First-principles data

In the lab, CsCu5Se3 (Pmma) shows a band gap of 1.4 eV (optical absorption). With DFT-HSE06, we obtain for CsCu₅Se₃ (Pmma) a calculated smallest valence-to-conduction band gap at the same k-point of 1.081 eV.

Calculations on Au₆Pd₅ (C2/m) with r²SCAN+SOC yield a density of electronic states g(E) within roughly 0.4 eV on either side of the Fermi level of 0.716 states/eV per atom.